DFT results

We ran DFT-PBEsol on tetragonal BaPbSn2O6 (P4/mmm, no. 123) and found that its bulk modulus is 157 GPa.
We ran PET-OMat-S (machine-learned potential) on orthorhombic GaVO4 (Cmmm, no. 65) and found that its bulk modulus is 174 GPa.
We ran PET-MAD-S 1.6 (machine-learned potential) on orthorhombic In7GaP4As4 (Pmm2, no. 25) and found that its bulk modulus is 61 GPa.
We ran PET-OMat-S (machine-learned potential) on tetragonal CsYZr2O6 (P4/mmm, no. 123) and found that its bulk modulus is 150 GPa.
We ran PET-OMat-S (machine-learned potential) on tetragonal Ti5RhAl10 (P4mm, no. 99) and found that its bulk modulus is 112 GPa.
When monoclinic In5Ga3Te3Se5 (Cm, no. 8) is calculated with SevenNet-l3i5+D3(BJ) (machine-learned potential), the bulk modulus is 25 GPa.
We ran PET-OMat-S (machine-learned potential) on trigonal Mg4TiSiO8 (P3m1, no. 156) and found that its bulk modulus is 105 GPa.
When CdNaO2 (P4/mmm) is calculated with DFT-PBE, the bulk modulus is 90 GPa.
We ran BLYP on wurtzite AlSb and found that its bulk modulus is 42 GPa. As measured, AlSb (F-43m) has a bulk modulus of 58.2 GPa.
We ran SevenNet-l3i5 (machine-learned potential) on monoclinic Pt3Ga2Sn2 (Cm, no. 8) and found that its bulk modulus is 105 GPa.
When ZrCrN2 (P-3m1) is calculated with MACE-MPA-0 (machine-learned potential) (remark: not the ground state), the bulk modulus is 189 GPa.
We ran rigid-ion Morse (force field) on rhombohedral Mg2TiSiO6 (R3, no. 146) and found that its bulk modulus is 177 GPa.